First-principles data

## Hf$_2$Cr$_3$Ir in P6$_3$/mmc, #194, neutral Ir vacancy (V$_\text{Ir}$), 36-atom simulation cell, with respect to the elemental phases
r²SCAN results
E$_f$: 5.30 eV

## Ba5SSe4 in Immm, Cl substituting for Se (site 2 of 2), 1 in 20
optB88-vdW results
remark: doubtful: it includes the strain energy of another functional's geometry
substitutional energy: 0.07 eV

## ScAg$_8$Zn$_2$ in C2/m, #12, (110) face, 4.0 Å thick film
PBEsol results
WF: 4.42 eV

## CdSnBeSe3 in P21/m
PBEsol results
average distance between Cd and its 7 nearest neighbours: 3.084 Å

## CaCu3Ir4O12 in Im-3
r²SCAN results
cell length a: 7.445 Å
measured: a = 7.474 Å

## VSn$_2$S$_5$Se in Cm, #8, ultrathin sheet, 2-layer stack
vdW-DF results
remark: doubtful
WF: 6.13 eV

## La$_3$RhSe$_2$ in I4/mmm, #139
HSE06 results
near-Fermi-level density of states (DOS, window half-width ≈ 0.2 eV): 0.547 states/eV per atom

## Nb3Si2 in P4/mbm, Fe substituting for Nb (4-fold site), 16.7% Fe
PBEsol+DMFT results
maximum long-time d-shell magnetic moment in the paramagnetic phase: 1.765 Bohr magnetons
max. instantaneous d moment: 2.307 Bohr magnetons

## Pt3B2 in R-3c
HSEsol results
near-Fermi-level density of states (DOS, window half-width ≈ 0.4 eV): 0.115 states/eV per atom

## ZrIrIn$_5$ in P4/mmm, #123, neutral Zr antisite on the In site (Zr$_\text{In}$) (12-fold site), 28-atom simulation cell
vdW-DF2 results
near-Fermi-level density of states (DOS, window half-width ≈ 0.4 eV): 0.485 states/eV per atom

## Pt$_2$Ni$_2$Cu$_2$Al$_9$ in P$\bar{3}$m1, #164, neutral Al vacancy (V$_\text{Al}$) (next to 6 Al, 4 Cu and 1 Pt), 45-atom simulation cell
rev-vdW-DF2 results
near-Fermi-level density of states (DOS, window half-width ≈ 0.4 eV): 0.244 states/eV per atom

## Ag$_2$FeSnSeS$_3$ in Pmn2$_1$, #31
PBEsol results
remark: not the ground state
mass per unit volume: 5.172 g cm⁻³
nearest-neighbor distance averaged over all atoms: 2.349 Å
cell length a: 7.781 Å
cell parameter along the b axis: 7.002 Å
c-axis length: 6.663 Å
average distance between Se and its 4 nearest neighbours: 2.558 Å

## CuZnBi in Cmcm, #63
rVV10 results
near-Fermi-level density of states (DOS, window half-width ≈ 0.2 eV): 0.313 states/eV per atom
Voigt–Reuss–Hill shear modulus: 17.82 GPa
VRH Young's modulus: 47.39 GPa
polycrystalline Poisson's ratio ν (Hill average): 0.330

## LaSc$_3$O$_6$ in R3, #146, neutral La vacancy (V$_\text{La}$), 40-atom simulation cell, with respect to the elemental phases
r²SCAN results
E$_f$: 13.02 eV

## Rb4CdP2 in R-3m
PBEsol+D3(BJ) results
hole effective mass (harmonic mean over directions): 1.684 mₑ
Voigt–Reuss–Hill shear modulus: 9.19 GPa
VRH Young's modulus: 24.06 GPa
elastic constant C$_{11}$: 35.94 GPa
elastic constant C$_{12}$: 15.86 GPa
elastic constant C$_{13}$: 10.64 GPa

## Zr3MoV2Si3 in Amm2
rSCAN results
total magnetic moment per atom: 0.44 μ_B/atom

## UReB3 in P63/mmc, Sr substituting for U, 1 in 6
LDA results
substitutional energy: 3.07 eV

## CoPtNi$_3$ in I4mm, #107
PBEsol results
lowest optical phonon frequency at Γ (imaginary shown as negative): 100.0 cm-1

## ordered Al$_{0.125}$In$_{0.875}$ in P$\bar{6}$m2, #187
PBEsol results
average volume per atom: 24.7 Å³ per atom

## Rh$_2$NiIn$_3$ in P$\bar{3}$m1, #164
PET-OMat-S (machine-learned potential) results
remark: without LO-TO splitting
top zone-centre optical mode: 175 cm-1

## Ni4SnGeS8 in F-43m
r2SCAN+rVV10 results
ΔE$_f$: -0.41 eV/atom

## MoPt9Cu2 in P4/mmm, neutral Pt vacancy (site 3 of 4), 48-atom cell, from the pure elements
PET-MAD-S 1.6 (machine-learned potential) results
E$_f$: 1.60 eV

## Hf$_5$Ta$_2$C$_7$ in C2/m, #12, B dopant on a C site (B$_\text{C}$) (site 4 of 4), 1 of 21 replaced
HSE06 results
substitutional energy: 1.18 eV

## Hf$_3$Zr$_3$CoSb$_2$ in P$\bar{6}$2m, #189, neutral Zr vacancy (V$_\text{Zr}$), 27-atom simulation cell, with respect to the elemental phases
MACE-MPA-0 (machine-learned potential) results
E$_f$: 2.32 eV

## Sc$_4$AgZnGa$_2$ in R$\bar{3}$m, #166, neutral Ga vacancy (V$_\text{Ga}$), 32-atom simulation cell, with respect to the elemental phases
r²SCAN results
E$_f$: 2.47 eV

## Nb2Ru, (001) film, about 10 Å thick, with Al for the outermost Nb
HISS results
WF: 2.83 eV

## Ni$_2$AuSn$_2$ in P3m1, #156, (11$\bar{2}$0) face, 8.5 Å thick film
r²SCAN results
nearest-neighbor distance averaged over all atoms: 2.556 Å
slab thickness between the outermost nuclei: 6.774 Å
minimum nearest-neighbour distance: 2.466 Å

## ordered AlP$_{0.5}$As$_{0.5}$, thin (110)-oriented layer, roughly 8 angstroms thick
SCAN+rVV10 results
calculated VBM–CBM gap: 1.51 eV

## Hf4RhAu in P4/mmm, neutral Hf-on-Rh antisite, 24-atom cell
mBEEF results
near-Fermi-level density of states (DOS, window half-width ≈ 0.4 eV): 0.819 states/eV per atom

## Ca$_4$Zn$_3$Sn in R$\bar{3}$m, #166, (10$\bar{1}$0) face, 6.0 Å thick film
PBEsol results
near-Fermi-level density of states (DOS, window half-width ≈ 0.2 eV): 0.597 states/eV per atom

## CoNiCu$_3$ in Imm2, #44
PBEsol results
total magnetic moment per atom: 0.41 μ_B/atom

## ordered IrI0.5Br2.5 in P1
rev-vdW-DF2 results
remark: doubtful
hole effective mass (harmonic mean over directions): 1.994 mₑ